Computed values

At the r2SCAN level, Sr2MgIrO6 (space group I4/m) shows a calculated least direct gap of 0.66 eV.
According to HSE06, SrLuCuTe3 (space group Pnma) has a calculated least direct gap of 1.33 eV, a density of 6.69 g/cm³ and an energy above competing phases of -15 meV/atom.
At the r2SCAN+U level, AgVF8 (space group P-1, #2) shows a calculated least direct gap of 1.17 eV.
At the HSE06 level, Li2TiS3 (space group C2/m, #12) shows a calculated least direct gap of 1.79 eV, a density of 2.69 g/cm³ and an energy above competing phases of -34 meV/atom.
At the HSE06 level, K4IrO4 (space group C2/m, #12) shows a calculated least direct gap of 2.44 eV.
According to HSE06, SrHfGeO5 (space group C2/c, #15) has a calculated least direct gap of 5.49 eV, a density of 6.18 g/cm³ and an energy above competing phases of -17 meV/atom.
According to r2SCAN, high-temperature barium metasilicate has a calculated least direct gap of 5.48 eV.
At the r2SCAN+U level, SrMn2O5 (space group Cmmm, #65) shows a calculated least direct gap of 0.12 eV.
According to r2SCAN, KCuSe (space group R3m, #160) has a calculated least direct gap of 0.43 eV.
At the HSE06 level, ThSeS (space group P-62m) shows a calculated least direct gap of 0.92 eV.
According to HSE06, α-strontium hafnium selenide has a calculated least direct gap of 0.89 eV and a calculated band gap with spin-orbit coupling of 0.82 eV.
At the HSE06 level, C3HS5Cl (space group P1) shows a calculated least direct gap of 1.91 eV.
According to PBE, strontianite (SrCO3) (space group Pnma) has a calculated least direct gap of 4.51 eV.
At the HSE06 level, MoSI (space group F-43m, #216) shows a calculated least direct gap of 1.89 eV.
At the HSE06 level, cadmium metagermanate ilmenite (space group R-3, #148) shows a calculated least direct gap of 3.52 eV.
At the HSE06 level, SrSn2As2 (space group R-3m, #166) shows a calculated least direct gap of 0.05 eV and a density of 5.64 g/cm³.
At the HSE06 level, Cs3AcBr6 (space group R-3c, #167) shows a calculated least direct gap of 5.92 eV.
At the HSE06 level, beryllium azide (space group I-42d, #122) shows a calculated least direct gap of 5.80 eV.
As measured, CaCd2P2 (P-3m1) has a band gap of 1.58 eV (powder, photoluminescence). At the HSE06 level, CaCd2P2 (space group P-3m1) shows a calculated least direct gap of 1.60 eV.
At the HSE06 level, LiBaLaWO6 (space group P1) shows a calculated least direct gap of 4.74 eV, a calculated band gap with spin-orbit coupling of 4.67 eV, a density of 7.16 g/cm³ and an energy above competing phases of 27 meV/atom.
According to HSE06, ordered Ga0.5Al0.5Te (space group Cm, #8) has a calculated least direct gap of 2.04 eV.
According to HSE06, LiCuCl2 (space group P63/mmc) has a calculated least direct gap of 4.83 eV.
According to HSE06, Y6OsI10 (space group P-1, #2) has a calculated least direct gap of 0.74 eV and a calculated band gap with spin-orbit coupling of 0.67 eV.
According to HSE06, lithium calcium silicate (space group I-42m, #121) has a calculated least direct gap of 7.70 eV, a density of 2.95 g/cm³ and an energy above competing phases of -9 meV/atom.